Mo4S3Te5 (space group Pm) by PBE+D3(BJ) => volume per atom 22 Å³ per atom
CeRuPO (space group P4/nmm) by MACE-MPA-0 (machine-learned potential) => volume per atom 16 Å³ per atom
orthorhombic TaNbO5 (space group Pmc2_1, #26) by vdW-DF2 => volume per atom 18 Å³ per atom
orthorhombic ordered Zr0.75Ti0.25Se2 (space group Pmm2, #25) by r2SCAN+D3(BJ) => volume per atom 26 Å³ per atom
tetragonal zinc tin antimonide (space group I-42d, #122) by LDA => volume per atom 30 Å³ per atom
orthorhombic MgZnSiO4 (space group Imma, #74) by PBEsol => volume per atom 10 Å³ per atom
tetragonal CaSnO2 (space group P4mm, #99) by MACE-MPA-0 (machine-learned potential) => volume per atom 19 Å³ per atom
Cd2ZnS2Se (space group I-4m2) by PBEsol => volume per atom 24 Å³ per atom
Pt2GeSi (space group P21/c) by PBEsol => volume per atom 16 Å³ per atom
tetragonal GeSi5 (space group I-4m2, #119) by PET-OMat-S (machine-learned potential) => volume per atom 21 Å³ per atom
hexagonal GaTe (space group P63/mmc) by PBE+D3(BJ) => volume per atom 30 Å³ per atom [lab value: GaTe (C2/m): volume = 29.94 Å³/atom (diffraction)]
monoclinic GeSi2N4 (space group P2_1/m, #11) by PBEsol => volume per atom 11 Å³ per atom
cubic boron nitride (space group F-43m, #216) by SevenNet-l3i5 (machine-learned potential) => volume per atom 6 Å³ per atom [lab value: volume = 5.91 Å³/atom (diffraction)]
PbCa2F6 (space group P-3m1) by PBEsol => volume per atom 15 Å³ per atom
orthorhombic ordered MnGa0.5Al0.5 (space group Pmmm, #47) by PET-OMat-S (machine-learned potential) => volume per atom 13 Å³ per atom
In4Ga2Al2Sb3As5 (space group Pm) by PET-OMAD-S (machine-learned potential) => volume per atom 28 Å³ per atom